Formula  Symmetry  System  Theory  Remark  Result  experimental value
cubic RbAu  Fm-3m  temperature: 300, bands: hse06, carriers: holes, doping: 19  r2SCAN's bands fitted to HSE06's (with spin-orbit coupling)  -  band gap of the bands used, in HSE06 with spin-orbit coupling 2.52 eV  -
TmOBr  R-3m  -  r2SCAN+D4  -  volume 20.0 Å³/atom  -
tetragonal InTa3Se2  P4/mmm  -  GGA-PBEsol  -  shear modulus 38 GPa; Young's modulus 98 GPa  -
monoclinic Ag2CdSiTe3S (001)  Cm  -  r2SCAN+rVV10  -  surface energy 0.37 J/m2  -
rhombohedral Cs7KPb7SnO12  R3  temperature: 300  Boltzmann equation in PET-MAD, on a structure that the potential relaxed and DFT didn't  -  mean lattice thermal conductivity at 300 K by the Boltzmann equation in a learned potential 0.72 W/(m K); lattice thermal conductivity in its best direction at 300 K by the Boltzmann equation in a learned potential 0.73 W/(m K); lattice thermal conductivity in its worst direction at 300 K by the Boltzmann equation in a learned potential 0.69 W/(m K); ratio of the best direction's lattice thermal conductivity to the worst's at 300 K by the Boltzmann equation in a learned potential 1.06; mean lattice thermal conductivity with one isotope of each element at 300 K by the Boltzmann equation in a learned potential 0.72 W/(m K); mean width of the phonons, as a share of their frequency, at 300 K by the Boltzmann equation in a learned potential 7.16 %  -
C40 VSi2  P6422  (10-11) surface  GGA-PBEsol  -  surface energy 2.36 J/m2  -
orthorhombic perovskite CaHfS3  -  wavelength: 355, thickness: 2000, diameter: 80, bias: 5, gap: HSE06, bands: semilocal  AMSET (on r2SCAN's bands)  -  mobility of electrons in the photodiode 29.0 cm²/(V s); mobility of holes in the photodiode 35.7 cm²/(V s)  -
monoclinic LaNbO4  C2/c  -  r²SCAN  -  shear modulus 33 GPa; Young's modulus 91 GPa  -
monoclinic NbO2 (001)  P21/c  -  r2SCAN+rVV10  -  work function 4.81 eV  -
orthorhombic RhVO4  Pnc2  gap: HSE06, wavelength: 365, period: 100, width: 30, height: 150  r2SCAN with the gap of HSE06, with independent particles  -  film's refractive index n at 365 nm 2.68; film's extinction coefficient k at 365 nm 1.74  -
trigonal LiSr6Y2O9 (2-1-11)  P-31m  -  r²SCAN  -  surface energy 0.59 J/m2  -
orthorhombic ZnGeN2  Pna21  -  r²SCAN  -  lattice thermal conductivity in its best direction at 300 K by the Boltzmann equation in r2SCAN 65.20 W/(m K)  -
trigonal Zn3NiTi2O9  P3c1  -  r²SCAN  -  calculated least direct gap 1.31 eV  -
monoclinic Gd2Si2O7  C2/m  -  r²SCAN  -  largest atomic moment 6.86 μB; magnetisation 0.00 T; lead of parallel spins over the best other order -3 meV per magnetic atom  -
α-RuP4 (10-1)  P21/c  -  r²SCAN  may be polar  surface energy 1.45 J/m2  -
tetragonal Ca2H2Te (103)  I4/mmm  -  r²SCAN  -  surface energy 0.48 J/m2  -
orthorhombic ScGaO3  Pna21  -  PBEsol, for one domain at 0 K  -  size of the longitudinal piezoelectric coefficient d along c 1.3 pC/N  -
hexagonal GaAlSi4As2  P63mc  -  r2SCAN+rVV10  -  density 3.49 g/cm³; energy above competing phases 44 meV/atom; cohesive energy 4.24 eV/atom  -
MoF3  R32  -  r2SCAN+U  -  volume 14.7 Å³/atom  MoF3 (Pm-3m): volume 14.81 Å³/atom (diffraction)
orthorhombic AlWO4  Cmmm  -  r2SCAN+U  -  bulk modulus 258 GPa  -
trigonal MgAl2B2  P-3m1  -  r2SCAN+rVV10  -  energy of formation 0.18 eV/atom  -
cubic HfMo2O8  P213  -  r²SCAN  -  energy of formation -2.55 eV/atom  -
tetragonal HgCdSn2P4  I-4  -  HSE  -  calculated least direct gap 0.80 eV  -
Nd2ScInO6  P31m  gap: G0W0  the Bethe-Salpeter equation (on r2SCAN's bands)  -  binding energy of the lowest singlet exciton by the Bethe-Salpeter equation 0.441 eV; height of the first bright exciton above the lowest singlet 56 meV; separation of the lowest singlet from the first that isn't dark 47 meV; height of the lowest singlet exciton above the lowest triplet 287.4 meV  -
trigonal Cu6Ge2HI7  P3m1  -  r²SCAN  -  calculated Kane energy of the transition across the least direct gap 0.72 eV  -
trigonal Mg2TeSe  P3m1  -  r2SCAN+rVV10 with independent particles and HSE06's gap, at long wavelengths  -  long-wave birefringence by independent particles 0.029; long-wave refractive index by independent particles 2.20  -
monoclinic Cu2Ga2SeS3  C2  -  r²SCAN  -  net moment 0.00 μB/atom  -
CrN  P-6m2  no spin  r²SCAN  -  volume 7.9 Å³/atom  CrN (Fm-3m): volume 8.92 Å³/atom (diffraction)
rhombohedral BiIrTe6  R-3  -  r²SCAN  -  bulk modulus 31 GPa  -
CO2 phase III  -  -  rev-vdW-DF2  -  net moment 0.00 μB/atom  -
orthorhombic NaGaTe3  Pnma  temperature: 600, bands: hse06, carriers: electrons, doping: 19  strained cells' stresses (r2SCAN+rVV10)  -  longitudinal modulus, as AMSET was given it 39 GPa  -
KLuYSbO6  C2  -  r²SCAN  -  energy of formation -2.77 eV/atom  -